Simulation summary

formula  space group  case  method  result  measured
Cu4Sn3Sb  P3m1  -  r2SCAN+rVV10  total magnetic moment per atom 0.00 μB/atom  -
tetragonal TlS  I4/mcm  -  DD-r2SCANH with spin-orbit coupling  calculated electronic band gap 1.17 eV  band gap 0.9 eV
Co2SbTe  P-6m2  -  r2SCAN+rVV10  formation energy per atom -0.03 eV/atom  -
Hf2GaAl  P2_1/c  -  r2SCAN  shear modulus G 77 GPa; Young's modulus E 193 GPa  -
CuScO3  P6_3/mmc  -  r2SCAN+U  formation energy per atom -2.18 eV/atom  -
Th4Ge3Bi(1 2 0)  Pmmm  -  r2SCAN+rVV10  surface energy γ 0.99 J/m²  -
Y4Th3OsGe2Si10  Pm  -  r2SCAN  cell volume per atom 20.5 Å3/atom  -
Li2Ta5Ru3Ir3Al2Sn3(1 0 0)  Imm2  -  r2SCAN  surface energy γ 2.24 J/m²  -
NaAlSe2  I4/mcm  -  r2SCAN+rVV10  cell volume per atom 22.6 Å3/atom  NaAlSe2 (C2/c): volume 24.88 Å³/atom (diffraction)
NaBiTi2O6  I4mm  -  r2SCAN, without spin-orbit coupling, over all directions  me* 1.16 m₀  -
CrGa4(1 1 1)  Im-3m  no spin  r2SCAN  surface energy γ 1.66 J/m²  -
HgZr(BO3)2(10-17)  R-3  -  r2SCAN  surface energy γ 0.72 J/m²  -
Si5Se  Cmcm  -  r2SCAN+rVV10  shear modulus G 38 GPa; Young's modulus E 92 GPa  -
SnGe2(0 1 1)  Imma  -  r2SCAN  E_vac − EF 4.58 eV  -
Li2MgMnSc2O6  Fddd  -  r2SCAN+U  cell volume per atom 10.1 Å3/atom  -
chalcopyrite BeSiN2  -  wavelength: 589  HSE06 with independent particles  optical absorption coefficient at 589 nm (HSE06 bands) 0 per μm; HSE06 high-frequency dielectric constant in the independent-particle approximation 4.02; Abbe number from the HSE06 band structure 59.9  -